First-principles data

At the vdW-DF-cx level, Al2NP (space group P-3m1) shows a volume of 12 Å³ per atom.

According to PET-OMat-S+D3(BJ) (machine-learned potential), HfO4Sn (space group P4/mmm) (at 4 GPa) has a volume of 11 Å³ per atom.

At the DFT-PBE level, T′-La4Ni3O8 ((100) in-plane biaxial strain of -1%) shows a volume of 14 Å³ per atom. Measurements on unstrained La4Ni3O8 (I4/mmm) find a volume of 13.72 Å³/atom (diffraction).

According to DFT-PBE, Ti4GeSi (space group P-6m2) has a volume of 15 Å³ per atom.

According to CHGNet 0.3.0 (machine-learned potential), La2YLuO6 (space group P3m1) has a volume of 15 Å³ per atom.

According to DFT-PBEsol, Cd2B2O5 (space group P-1) has a volume of 12 Å³ per atom. Experimentally, Cd2B2O5 (P-1) has a volume of 11.68 Å³/atom (293 K, diffraction).

According to r²SCAN+rVV10, B2Al4N3Sb3 (space group P3m1) has a volume of 16 Å³ per atom.

At the DFT-PBE level, InO6RbSn2 (space group I-42m) (at 4 GPa) shows a volume of 13 Å³ per atom.

At the DFT-PBE level, Ag4AlO6V (space group F222) (+2% axial strain in the [010] direction) shows a volume of 13 Å³ per atom.

At the DFT-PBEsol level, Se4SnZr (space group Cmmm) (at 1.5 GPa) shows a volume of 26 Å³ per atom.

According to MACE-MPA-0 (machine-learned potential), N7NbTi2Zr4 (space group R-3m) has a volume of 11 Å³ per atom.

At the SevenNet-0 (machine-learned potential) level, LaZrFe4Si4 (space group C2/m) shows a volume of 15 Å³ per atom.

According to DFT-PBEsol, LiMg7 (space group P-6m2) has a volume of 22 Å³ per atom.

According to DFT-r2SCAN, Zr3N2 (space group R-3c) (-0.5% biaxial strain in the (10-10) plane) has a volume of 14 Å³ per atom.

According to PET-OMat-S (machine-learned potential), CoGeNiSi (space group Pm) ((001) in-plane biaxial strain of +2%) has a volume of 13 Å³ per atom.

According to DFT-PBE, Fe4P2Sc (space group P42/mnm) has a volume of 12 Å³ per atom.

At the SevenNet-0 (machine-learned potential) level, Al2Pt8Te (space group P4/mmm) shows a volume of 17 Å³ per atom.

According to optB86b-vdW, Nb4P5Ta (space group C2/m) has a volume of 16 Å³ per atom.

According to DFT-r2SCAN, orthorhombic ITl has a volume of 40 Å³ per atom. In the lab, ITl (Cmcm) shows a volume of 38.86 Å³/atom (diffraction).

At the DFT-PBEsol level, MnO3Zn (space group R-3) shows a volume of 10 Å³ per atom.

According to PET-OMat-S (machine-learned potential), Fe2Mo (space group P63/mmc) ((10-10) in-plane biaxial strain of +1%) has a volume of 12 Å³ per atom.

At the DFT-PBEsol level, Al2S3 (space group Cc) shows a volume of 21 Å³ per atom.

At the DFT-PBE level, BGeIn (space group P63/mmc) shows a volume of 20 Å³ per atom.

According to MACE-MPA-0 (machine-learned potential), HfNaSeTe (space group R3m) (at 8 GPa) has a volume of 22 Å³ per atom.

According to DFT-PBEsol, AgSbO3 (space group R-3c) has a volume of 12 Å³ per atom. Measurements on AgSbO3 (Fd-3m) find a volume of 13.44 Å³/atom (298 K, diffraction).

At the DFT-PBEsol level, Ni3Pd4 (space group R-3m) (antiferromagnetic order between adjacent (11-20) planes) shows a volume of 13 Å³ per atom.

According to DFT-PBEsol, PbMoS4 (space group Cmmm) has a volume of 23 Å³ per atom.

At the DFT-PBE level, GeN8Si4Zr (space group R3m) ((11-20) in-plane biaxial strain of +1%) shows a volume of 10 Å³ per atom.

At the DFT-PBEsol level, Al2PAs (space group P3m1) shows a volume of 22 Å³ per atom.

According to DFT-PBE, Pb2ZrNbO6 (space group P4/mmm) (at 9 GPa) has a volume of 13 Å³ per atom.

According to DFT-r2SCAN, O8Ti3W (space group Cm) has a volume of 11 Å³ per atom.

According to DFT-PBEsol, C4Ge2Si3Sn3 (space group Cm) ((001) in-plane biaxial strain of +3%) has a volume of 17 Å³ per atom.